Calculated properties

Calculations on beta-HfF$_4$ with r2SCAN meta-GGA (remark: without LO-TO splitting) yield a maximum zone-center phonon frequency (no LO-TO splitting) of 679 cm-1. With r2SCAN meta-GGA, we obtain for YScSb$_2$ (P4/mmm) a ρ of 5.63 g/cm^3, an energy above the convex hull of competing phases of 38 meV atom⁻¹, a cohesive energy (E$_{coh}$) of 4.53 eV/atom and a N(E$_F$) of 0.12 per eV per atom. Calculations on Ta$_2$Se (P4/nmm) with optB86b-vdW yield a mean atomic volume of 19 Å³/atom. Experiment gives it a volume of 18.67 Å³/atom (diffraction). With PBEsol, Reuss's bound at 300 K, we obtain for Sr$_2$La$_2$Sb$_3$ (Fdd2) a PBEsol Reuss bulk modulus K$_R$ at room temperature of 42.9 GPa. With r2SCAN meta-GGA, we obtain for BaEu$_2$SiO$_5$ (I4/mcm) a maximum local magnetic moment of 6.74 μB, a magnetization of 1.24 T and an energy of the lowest non-ferromagnetic order relative to the ferromagnetic state of 2 meV per magnetic atom. With HSE06 hybrid DFT, we obtain for TlZnS2 (P-3m1) a calculated E$_{gap}$ of 1.5 eV. Calculations on NiCd2 (P4/mmm) with r2SCAN meta-GGA yield a heat of formation of 0.0 eV/atom. Calculations on TeIBr (P21/m) with r²SCAN+D4 yield a magnetization M of 0.0 Bohr magnetons per atom.